Calculated properties

compound  symmetry  case  theory  remark  result  experimental value
ZnW  P2₁/m  -  DFT-HSE06  doubtful  avg. Fermi velocity v_F 5.575 10⁵ m/s  -
CsKAg2Te2  P-3m1  -  DFT-PBEsol  -  calculated smallest direct gap 0.503 eV  -
GaInBa₆O₁₀  I4̄2m  (001) biaxial strain, ε = -1.5%  DFT-PBEsol  without LO-TO splitting  maximum zone-center phonon frequency (no LO-TO splitting) 620 cm^-1  -
YO₂  P1̄  -  DFT-PBEsol  -  volume per atom 13.2 Å³/atom  YO2 (P21/c): volume 17.16 Å³/atom (diffraction)
In₃Ag₃Te₅Se  Cm  -  DFT-r2SCAN  -  speed of sound (longitudinal, polycrystalline) 3.382 km/s; polycrystalline transverse sound velocity 1.683 km/s; Debye temperature from elastic constants 188.7 K  -
ordered AlAs₀.₇₅Sb₀.₂₅  Pmm2  under 1.5 GPa  DFT-PBEsol  -  volume per atom 23.9 Å³/atom  -
MgLa3N  Pm-3m  -  TM  -  E_f -0.66 eV/atom  -
Al₃PdZr₃Si₂  P6̄2m  -  HSE12s+SOC  -  volume per atom 16.8 Å³/atom  -
CoCs₂Cl₄F₂  I4/mmm  -  PBEsol+SOC  -  net magnetic moment μ 0.11 μB per atom  -
Sn₃S₂Se₄  P3m1  -  r2SCAN+rVV10  -  min. optical phonon freq. at Γ (imag. as negative) 19.68 cm^-1  -
AuTa  Cmme  under 20 GPa  WC  -  volume per atom 16.0 Å³/atom  -
GaAl5SbAs5  P3m1  -1.5% biaxial strain in the (0001) plane  DFT-HSE06  without LO-TO splitting  maximum zone-center phonon frequency (no LO-TO splitting) 399 cm^-1  -
ordered AlP₀.₅As₀.₅  Pmc2₁  +1.5% strain along [100], no Poisson relaxation  mBEEF  -  strain energy 2.313 meV/atom; uniaxial stress (+ tensile, − compressive) 2.276 GPa  -
HgB₂Si₈N₈  P3̄m1  -  DFT (LDA)  -  volume per atom 18.1 Å³/atom  -
CuTi₂Ge  P4/mmm  -  DFT-r2SCAN  -  E_f -0.39 eV/atom  -
Ti₂SiO  R3m  -  RPA@r2SCAN  -  E_f -1.41 eV/atom  -
MnNb₂Hf  Immm  -  DFT-HSE06  -  volume per atom 16.9 Å³/atom  -
N₂SeS₂O₂  C2/c  -  r2SCAN+D3(BJ)  -  min. optical phonon freq. at Γ (imag. as negative) 29.35 cm^-1  -
Li₂NaF₃  I4/mmm  -  DFT (LDA)  -  m_e* 0.63 m_e  -
NaK₃N₄F₂  Cm  -  PET-MAD-S 1.6 (machine-learned potential)  -  Voigt–Reuss–Hill shear modulus 14.94 GPa; E_VRH 38.10 GPa; polycrystalline Poisson's ratio ν (Hill average) 0.275; speed of sound (longitudinal, polycrystalline) 4.547 km/s; polycrystalline transverse sound velocity 2.534 km/s; Debye temperature from elastic constants 328.5 K  -
Pt₂MoZr₃  P4/mmm  -  TPSS  -  average DOS within approximately ±0.2 eV of the Fermi level 0.901 states/eV per atom  -
Mn₅Cd₂Te₇  R3m  -  PBEsol+DMFT  not the ground state  calculated E_g 1.50 eV  -
NiPtTi₂Ge₂  R3m  under uniaxial strain of +2% in the [0001] direction  TASK  -  calculated smallest direct gap 1.409 eV  -
BaLi₂SiO₄  I4̄2m  -  TASK  -  harmonic mean of the directional hole effective masses 1.269 m_e  -
ZnBa₄O₅  I4  -  MACE-MPA-0 (machine-learned potential)  -  min. optical phonon freq. at Γ (imag. as negative) -144.5 cm^-1  -
AlPtCaBa  R3m  -  DFT-PBEsol  -  Debye temperature from elastic constants 101.2 K  -
RhRuFeGe  F4̄3m  -  DFT-r2SCAN  -  volume per atom 13.4 Å³/atom  -
NiPt₂Si₆  P3̄m1  -  rSCAN  -  average DOS within approximately ±0.2 eV of the Fermi level 0.276 states/eV per atom  -
Au₂C  P6₃/mmc  at the lattice parameters of Au₂B  DFT-PBEsol  -  min. optical phonon freq. at Γ (imag. as negative) -34.55 cm^-1  -
AlZnCu₆  P6̄m2  -  DFT-r2SCAN  -  E_f -0.14 eV/atom  -
La2S2Po  C2/m  -  DFT-HSE06  -  calculated E_g 2.34 eV  -
Al₅In₂Sb₄As₃  R3m  -  DFT-PBEsol  -  volume per atom 27.9 Å³/atom  -